[r2SCAN] rhombohedral Hf3TiC4(01-18) surface in R-3m: E_surf = 1.8 J m⁻²
[r2SCAN] tetragonal barium carbodiimide: incompressibility = 63 GPa; vs experiment: bulk modulus 69 GPa (tetragonal, powder, 300 K, high-pressure synchrotron X-ray diffraction in diamond anvil cell)
[r2SCAN] hexagonal SrPd5(21-31) surface in P6/mmm: work function φ = 4.2 eV
[vdW-DF3-opt2] α-germanium monotelluride in R3m: formation energy = -0.1 eV/atom; vs experiment: formation enthalpy -7.8 kcal/mol (298 K)